When a neutral Ta-site vacancy (V_{Ta}) in Pt1 Ta1 Te5 (P21/m, monoclinic) (relative to the pure elements, supercell of 28 atoms) is calculated with r2SCAN+D3(BJ), the formation enthalpy is 3.33 eV.
When a Re substitutional on Ta (Re_{Ta}) in Gd1 O4 Ta1 (P2/c, monoclinic) (substitution level 1/4) is calculated with GGA-PBEsol, the a is 5.132 Å, the b-axis length is 5.475 Å, the unit-cell parameter c is 5.321 Å, the avg. dopant–NN distance (6 neighbors) is 1.989 Å and the per-atom volume change ΔV/V0 is -0.473 %.
When Cu4 Ge1 S4 Si1 Te4 Zn2 (Amm2, orthorhombic) is calculated with HSE, the calculated energy band gap is 0.57 eV.
When Sr1 Zn3 (R-3m, rhombohedral) is calculated with MACE-MPA-0 (machine-learned potential), the min. optical phonon freq. at Γ (imag. as negative) is 53.33 cm⁻¹.
We ran r²SCAN on a neutral N-site vacancy (V_{N}) (site 2 of 8) in Al3 Ga4 In1 N8 (Cm, monoclinic) (relative to the pure elements, supercell of 32 atoms) and found that its formation enthalpy is 5.60 eV.
When a sheet of WMoS3Te (Pm) (1 layer) is calculated with r2SCAN+rVV10, the conduction-band effective mass is 0.50 m_0.
We ran r²SCAN on a Hf substitutional on Zr (Hf_{Zr}) in Co1 Rh1 Zr4 (I422, tetragonal) (substitution level 1/16) and found that its DOS near EF (about ±0.4 eV) is 1.112 states/eV per atom.
When Nb2 Ni7 (C2/m, monoclinic) is calculated with r2SCAN+rVV10, the DOS near EF (about ±0.4 eV) is 0.846 states/eV per atom.
When Mn1 O4 W1 (Cmcm, orthorhombic) is calculated with MS-PBEl (remark: not the ground state), the largest local spin magnetic moment μ_spin is 4.520 μ_B. When Mn1 O4 W1 (wolframite, monoclinic P2/c) is measured, the ordered moment is 4.5 μB (for Mn, 9 K, neutron diffraction).
We ran LDA on an As substitutional on Sb (As_{Sb}) (site 4 of 6) in Al3 Ga1 In2 Sb6 (Pm, monoclinic) (substitution level 1/24) (remark: doubtful: it includes the strain energy of another functional's geometry) and found that its substitution energy is -0.32 eV.
When a Pd substitutional on Zr (Pd_{Zr}) in cubic perovskite BaZrO3 (substitution level 1/8) is calculated with r²SCAN, the calculated largest eigenvalue gap in the neighborhood of the Fermi level is 1.574 eV and the calculated HOMO-LUMO energy gap ΔEHL is 1.574 eV. In experiments on undoped BaZrO3 (cubic perovskite, Pm-3m), the band gap is 5.33 eV.
We ran LDA on Co2 Fe1 Ga3 Zr3 (P-62m, hexagonal) and found that its DOS near EF (about ±0.4 eV) is 0.793 states/eV per atom, its spin polarisation near the Fermi level is -1.01 % and its largest local spin magnetic moment μ_spin is 0.505 μ_B.
We ran GGA-PBEsol on Cu1 Hf4 Pt1 (P2/m, monoclinic) and found that its average volume per atom is 18.5 Å³/atom.
We ran r²SCAN on the (010) surface of Cd3HgO4 (Pmn21) (12.7 Å film) and found that its E_surf is 0.74 J m-2.
We ran r²SCAN on Al3GaB8 (Fmmm) and found that its calculated energy band gap is 0.00 eV.
When a neutral Mg-on-Ir antisite in SrMg8Ir4 (I4/mmm) (52-atom cell, from the pure elements) is calculated with GGA-PBEsol (remark: doubtful), the formation enthalpy is 0.51 eV.